KTl3Pu2Se6 (space group C2/m)
functional: r2SCAN+rVV10
theoretical least direct gap: 0.21 eV
theoretical band gap with spin-orbit coupling: 0.14 eV

Tl3TeBr7 (space group Cm)
functional: r2SCAN+rVV10
theoretical least direct gap: 1.85 eV
theoretical band gap with spin-orbit coupling: 1.73 eV

ScLiNaCl5 (space group C2/c)
functional: r2SCAN+rVV10
theoretical least direct gap: 4.13 eV

Ga2TeS2 (space group I41md)
functional: HSE06
theoretical least direct gap: 3.14 eV
theoretical band gap with spin-orbit coupling: 2.87 eV
theoretical least direct gap with spin-orbit coupling: 2.94 eV

V2AmK2RbO8 (space group P-3m1)
functional: HSE06
theoretical least direct gap: 3.17 eV

WCoSrBaO6 (space group R3m)
functional: HSE06
theoretical least direct gap: 3.46 eV
theoretical band gap with spin-orbit coupling: 3.17 eV

NiNd2O4 (space group I4/mmm)
functional: HSE06
remark: 4f levels left out
theoretical least direct gap: 3.11 eV

SnPa2CoO8 (space group Cmmm)
functional: HSE06
theoretical least direct gap: 4.30 eV
theoretical band gap with spin-orbit coupling: 4.08 eV

AgScF4 (space group Cmmm)
functional: HSE06
theoretical least direct gap: 4.80 eV
theoretical band gap with spin-orbit coupling: 4.51 eV

KPdCl2F (space group P4/mmm)
functional: HSE06
theoretical least direct gap: 2.41 eV

ordered In0.5Al0.5P (space group P-4m2)
functional: HSE06
theoretical least direct gap: 2.47 eV
theoretical band gap with spin-orbit coupling: 2.22 eV
measured: In0.5Al0.5P (alloy, F-43m): smallest direct gap 2.61 eV (film, 6e+17 carriers per cm³, p-type cladding layer in laser structure, photoreflectance); In0.5Al0.5P (zincblende random alloy, F-43m): smallest direct gap 2.6 eV (film, low-temperature optical absorption)

MnSr2S3 (space group Pnma)
functional: HSE06
theoretical least direct gap: 3.04 eV

IrCoF6 (space group R-3)
functional: GW (G₀W₀@HSE06)
theoretical least direct gap: 3.38 eV
quasiparticle weight at valence top: 0.76
quasiparticle weight at conduction bottom: 0.78

Rb3Cu2NiF9 (space group P-3m1)
functional: HSE06
theoretical least direct gap: 3.13 eV

Li2CuSiS4 (space group Pmn21)
functional: HSE06
theoretical least direct gap: 1.27 eV

C10H11NO2 (space group P-1)
functional: HSE06
theoretical least direct gap: 3.46 eV
theoretical band gap with spin-orbit coupling: 3.46 eV